| crystal | space group | system | method | remark | result | lab value |
|---|---|---|---|---|---|---|
| SnCSi2O8 | C2, #5 | (010) plane strained biaxially by +3% | DFT-PBE | - | longest Sn bond length in the first coordination shell 1.993 Å; strain component in the direction normal to (010) -1.485 % | - |
| hexagonal BN | - | ε_[11-20] = -1%, uniaxial | rev-vdW-DF2 | - | conduction-band effective mass 0.52 mₑ | - |
| Sc4O3Se3 | P2/m, #10 | - | DFT-PBE | - | conduction-band effective mass 0.51 mₑ | - |
| BaAu4Sb2 | R-3m | - | DFT-PBE | - | mean atomic volume 25.4 Å³ per atom | - |
| FePt | P-6m2, #187 | - | rVV10 | - | density of states N(E) averaged over approximately EF ± 0.2 eV 0.896 states/eV per atom; Fermi velocity averaged over the Fermi surface 3.560 10⁵ m/s; spin polarisation near the Fermi level -56.89 %; largest local magnetic moment (spin contribution) 2.858 Bohr magnetons | FePt (chemically ordered): ordered moment 2.8 μB (for Fe, neutron diffraction) |
| pyrochlore Lu2Ge2O7 | Fd-3m, #227 | - | DFT-PBE | - | formation enthalpy -2.65 eV atom⁻¹ | - |
| MgZn5S6 | Pmm2, #25 | - | DFT-PBE | - | conduction-band effective mass 0.18 mₑ | - |
| alpha-PbO2-type SnO2 | Pbcn, #60 | ε_[100] = -2.25%, uniaxial | PET-OMat-S (machine-learned potential) | - | strain energy 2.623 meV per atom; uniaxial stress (tension positive) -2.973 GPa | - |
| GeBi2Te4 | - | two-dimensional crystal, biaxial in-plane strain ε = +1% | DFT-HSE06 | doubtful | E_vac − E_CBM 4.92 eV | - |
| TaNb3P4 | Cc, #9 | Cc ordering, 38% unlike pairs | PET-OMat-S (machine-learned potential) | - | ΔE vs. C2 order -0.336 meV per atom | - |
| AlBiO4 | P6_3mc, #186 | - | DFT-PBE | - | mass per unit volume 3.144 g cm⁻³; avg. NN distance rNN 1.787 Å; length of lattice vector a 6.078 Å; unit cell dimension c 9.903 Å; avg. NN distance at the Bi site (4 neighbors) 1.968 Å | - |
| Cd4HgSe5 | I-4m2 | +3% biaxial strain in the (100) plane | DFT-HSE06 | - | computed direct gap Eg,dir 0.878 eV | - |
| Hf3NbO8 | P4/mmm, #123 | - | RPBE | doubtful | density of states N(E) averaged over approximately EF ± 0.4 eV 0.309 states/eV per atom | - |
| CoB | Pnma, #62 | - | DFT-PBEsol | - | length of lattice vector a 5.095 Å; b lattice parameter 3.054 Å; unit cell dimension c 3.891 Å; mass per unit volume 7.651 g cm⁻³; avg. NN distance rNN 1.956 Å; distance from boron to the closest atom in its first coordination shell 1.845 Å | a = 5.247, b = 3.045, c = 3.954 Å (Guinier powder XRD, on the paper's own axes), density 7.25 g/cm³ (single crystal, 291 K, specific gravity) |
| Li2TaNbO6 | R-3 | +1% uniaxial strain along [11-20] | DFT-PBEsol | - | length of lattice vector a 5.175 Å; unit cell dimension c 13.68 Å; mass per unit volume 5.991 g cm⁻³; avg. NN distance rNN 1.984 Å; distance from oxygen to the closest atom in its first coordination shell 1.978 Å; longest O bond length in the first coordination shell 2.011 Å | - |
| B2 TaRu | - | - | DFT-PBEsol | doubtful: the cell is unstable against strain in DFT | C11 140.7 GPa; C12 341.3 GPa; C44 90.14 GPa | - |
| Ga2SbAs | P3m1, #156 | P3m1 ordering, 25% unlike pairs | DFT-PBEsol | - | length of lattice vector a 4.155 Å; unit cell dimension c 13.69 Å; mass per unit volume 5.453 g cm⁻³; avg. NN distance rNN 2.519 Å | - |
| Al3Te4 | Fd-3m, #227 | - | DFT-PBE | - | density of states N(E) averaged over approximately EF ± 0.4 eV 0.281 states/eV per atom | - |
| Cd3HgTe4 | P-43m, #215 | (001) plane strained biaxially by -1% | BLYP | - | strain energy 0.722 meV per atom; mean biaxial stress (tension positive) -0.316 GPa | - |
| ZrTiO2S2 | Cmmm, #65 | - | DFT-PBEsol | - | mean atomic volume 15.3 Å³ per atom | - |
| Ga2PF | R3m | - | PET-MAD-S 1.6 (machine-learned potential) | doubtful: it includes the strain energy of another functional's geometry | formation enthalpy -1.06 eV atom⁻¹ | - |
| anatase TiO2 | I4_1/amd, #141 | (001) plane strained biaxially by -1% | GFN1-xTB (tight binding) | without LO-TO splitting | highest Γ-point phonon frequency 559 1/cm | unstrained TiO2 (anatase, I41/amd): highest zone-centre phonon 639 cm⁻¹ (powder, Raman) |
| Mn3Ru3AsP2 | P-6, #174 | - | DFT-PBEsol | - | formation enthalpy -0.41 eV atom⁻¹ | - |
| YPtBi | P4_2/mmc, #131 | - | SevenNet-0 (machine-learned potential) | without LO-TO splitting | highest Γ-point phonon frequency 172 1/cm | - |
| HfSn2O6 | P-3m1, #164 | - | DFT-r2SCAN | - | computed bandgap 1.79 eV | - |
| CdZnTe2 | R3m, #160 | (0001) plane strained biaxially by -3.6% | PBE+D3 | - | conduction-band effective mass 0.07 mₑ | - |
| SnSe | - | two-dimensional crystal | DFT-PBEsol | doubtful | ionization energy 4.13 eV | - |
| LuFeCrO4 | R3m | - | DFT-PBE | - | formation enthalpy -2.20 eV atom⁻¹ | - |
| GeCo | Pm-3m, #221 | nonmagnetic calculation | DFT-r2SCAN | doubtful | density of states N(E) averaged over approximately EF ± 0.4 eV 1.011 states/eV per atom | - |
| MnO2 | Pnnm, #58 | - | LDA+U | not the ground state | largest local magnetic moment (spin contribution) 2.774 Bohr magnetons | MnO2 (rutile, P42/mnm): ordered moment 2.34 μB (for Mn, neutron scattering) |
| CoRu3Si8 | R-3m | on the lattice of CoNi3Si8 | BLYP | - | computed bandgap 0.00 eV | - |
| cubic perovskite RbGeBr3 | - | - | SevenNet-0 (machine-learned potential) | without LO-TO splitting | highest Γ-point phonon frequency 71 1/cm | - |